Simulation summary

With PET-OMAD-S (machine-learned potential), we obtain for ordered Cd0.5Zn0.5Te (#156) an average volume per atom of 31.1 Å³ per atom.
With DFT (PBE), we obtain for Ta4Si3C (Pm-3m) an average volume per atom of 15.6 Å³ per atom.
Calculations on ordered PbGe0.5Si1.5C3 (#157) with DFT (PBEsol) yield an average volume per atom of 12.9 Å³ per atom.
With vdW-DF2, we obtain for ferroelectric LiTaO3 (R3c) an average volume per atom of 11.3 Å³ per atom. Measurements on it find a volume of 10.57 Å³/atom (293 K, diffraction).
Calculations on Ce3ZrO8 (cerium zirconium oxide) (#221) with r2SCAN meta-GGA yield an average volume per atom of 12.8 Å³ per atom.
With MACE-MPA-0 (machine-learned potential), we obtain for CoGeIrSi (#4) an average volume per atom of 12.9 Å³ per atom.
Calculations on fcc Sr with SevenNet-l3i5 (machine-learned potential) yield an average volume per atom of 54.8 Å³ per atom. Experimentally, it has a volume of 56.32 Å³/atom (diffraction).
With DFT (PBE), we obtain for La3YAl4O12 (lanthanum yttrium aluminum oxide) (#229) an average volume per atom of 10.9 Å³ per atom.
Calculations on Ti2Al3Si (titanium aluminum silicide) (#6) with DFT (PBEsol) yield an average volume per atom of 15.2 Å³ per atom.
Calculations on ordered SnS0.5Se1.5 (#6) with PBE+D3 yield an average volume per atom of 25.9 Å³ per atom.
With DFT (PBE), we obtain for ordered Hf0.5Zr0.5H2 (#12) an average volume per atom of 8.9 Å³ per atom.
Calculations on PbSbAsO6 (P-31c) with DFT (PBEsol) yield an average volume per atom of 13.7 Å³ per atom.